Simulation summary

With evGW0@r²SCAN, we obtain for sodium indium bromide (Na2In3Br5) (#12) a calculated minimum vertical band gap of 3.413 eV. With HSE06, we obtain for Ba4MgCd (P4/mmm) (remark: without LO-TO splitting) a highest phonon wavenumber at q = 0 (without LO–TO splitting) of 156 1/cm. Calculations on AlAg2BSe4 (#82) with r2SCAN (remark: without LO-TO splitting) yield a highest phonon wavenumber at q = 0 (without LO–TO splitting) of 539 1/cm. Calculations on AlCu2BS4 (#82) (biaxially strained by +0.8% in the (001) plane) with HSE06 yield a unit-cell edge length a of 5.209 Å, a c lattice constant of 9.720 Å, a theoretical density of 3.691 g/cm^3, an avg. NN distance rNN of 2.079 Å, a minimum distance from Cu to its nearest neighbors of 2.298 Å and a longest center-to-vertex distance in the Cu coordination polyhedron of 2.365 Å. With r2SCAN, we obtain for rhombohedral aluminum carbide (#166) (shear strain of +1.12% between the [1-100] and [0001] directions) an E_strain of 0.522 meV atom⁻¹ and a stress in shear of 1.307 GPa. Calculations on AlGaNAs (#31) with r2SCAN yield an electronic DOS in a window of about ±0.4 eV centered on the Fermi energy of 0.044 states/eV per atom. With LDA, we obtain for intermetallic LiYPdPb (#216) a volume of 18.5 Å³/atom. Calculations on intermetallic Au3Ag (#139) with PBEsol yield a ρ0λ within the basal plane of 9.329 10⁻¹⁶ Ω m² and a ρλ along the c-axis of 8.975 10⁻¹⁶ Ω m². Calculations on intermetallic Mn3Ga2Al (#65) (shear strain of +1.5% between the [010] and [001] directions) with PET-OMat-S (machine-learned potential) yield an E_strain of 0.856 meV atom⁻¹ and a stress in shear of 1.393 GPa. With PBEsol, we obtain for copper gallium diselenide (CuGaSe2) (#166) a formation energy from the elements of -0.19 eV atom⁻¹. In experiments on CuGaSe2 (I-42d), the formation enthalpy is -316.6 kJ/mol. With PBEsol, we obtain for yttrium zirconium scandium phosphide (Y4Zr3ScP4) (#12) a bulk modulus K of 104 GPa. Calculations on CdGeBi2 (#122) with r2SCAN yield a theoretical density of 7.186 g/cm^3, an avg. NN distance rNN of 2.796 Å, a unit-cell edge length a of 6.621 Å, a c lattice constant of 12.71 Å and an average distance from the Bi site to its 4 nearest neighbors of 2.831 Å. Calculations on tin monosulfide (SnS) (#62) with PBEsol yield a unit-cell edge length a of 11.12 Å, a lattice parameter b of 3.985 Å, a c lattice constant of 4.223 Å, a theoretical density of 5.349 g/cm^3, an avg. NN distance rNN of 2.626 Å and a minimum distance from S to its nearest neighbors of 2.626 Å. In experiments on SnS (Pnma), a = 11.4, b = 4.091, c = 4.21 Å (diffraction, on the paper's own axes) and the density is 5.22 g/cm³ (herzenbergite). With LDA, we obtain for RhNaRb2I5Br (#8) an electron band mass of 0.68 m₀. With PBEsol, we obtain for barium calcium phosphide (BaCa2P2) (#164) (uniaxial strain ∥ [11-20]: -1.5%) (remark: without LO-TO splitting) a highest phonon wavenumber at q = 0 (without LO–TO splitting) of 251 1/cm. Calculations on platinum iridium silicide (Pt3IrSi2) (#115) with PBEsol yield an electronic DOS in a window of about ±0.2 eV centered on the Fermi energy of 0.149 states/eV per atom, a Hill-averaged shear modulus GH of 95.44 GPa, an isotropic Young's modulus in the Voigt–Reuss–Hill (VRH) scheme of 253.6 GPa, an intraband plasma frequency ωp (isotropic average) of 6.005 eV, a basal-plane Drude plasma energy ħω_p of 6.060 eV and a c-axis Drude plasma frequency of 5.893 eV. Calculations on calcium lead bismuth antimonide (Ca3Pb6BiSb2) (#12) (at the lattice parameters of Ca3In6BiSb2) with HISS yield an electronic DOS in a window of about ±0.4 eV centered on the Fermi energy of 0.403 states/eV per atom. Calculations on tin germanide (Sn7Ge) (#8) with PET-MAD-S 1.6 (machine-learned potential) yield a polycrystalline P-wave velocity of 3.605 km s⁻¹, a shear sound speed (polycrystalline) of 2.003 km s⁻¹ and an elastic-constant Debye temperature TD of 205.2 K. With HSE06, we obtain for intermetallic Mg2TiAl (#22) an electronic DOS in a window of about ±0.4 eV centered on the Fermi energy of 0.432 states/eV per atom, a spin polarization near the Fermi level of -13.75 %, a largest normal-mode wavenumber at the simulation cell's Brillouin-zone center of 297.1 1/cm, a maximum spin magnetic moment on a single atom of 2.002 Bohr magnetons and a mixing energy relative to Ti3Al and Mg3Al in the I4/mmm structure of 84.80 meV atom⁻¹. With HSE06, we obtain for indium gallium aluminum oxide (InGa2AlO6) (#148) (biaxially strained by +0.75% in the (0001) plane) a calculated band gap of 4.26 eV. Calculations on Ga2Na2O2SSe (#6) (biaxially strained by -2% in the (001) plane) with r2SCAN yield a unit-cell edge length a of 5.534 Å, a lattice parameter b of 3.660 Å, a c lattice constant of 7.382 Å, a theoretical density of 3.648 g/cm^3, an avg. NN distance rNN of 2.087 Å and a minimum distance from Na to its nearest neighbors of 2.331 Å. Calculations on RbBrF6 (R-3m) (+1.5% biaxial strain in the (10-10) plane) with WC yield an E_strain of 0.574 meV atom⁻¹ and an average in-plane stress (σxx + σyy)/2 (tensile > 0) of 0.390 GPa. Calculations on potassium hafnium zirconium telluride (K3Hf2ZrTe6) (#8) with HSE06 yield a volume of 31.1 Å³/atom. Calculations on InAl2N3 (Cc) with r2SCAN yield a theoretical density of 4.899 g/cm^3, an avg. NN distance rNN of 1.927 Å, a unit-cell edge length a of 5.590 Å, a lattice parameter b of 9.730 Å, a c lattice constant of 5.554 Å and a β angle of the conventional unit cell of 108.9 deg.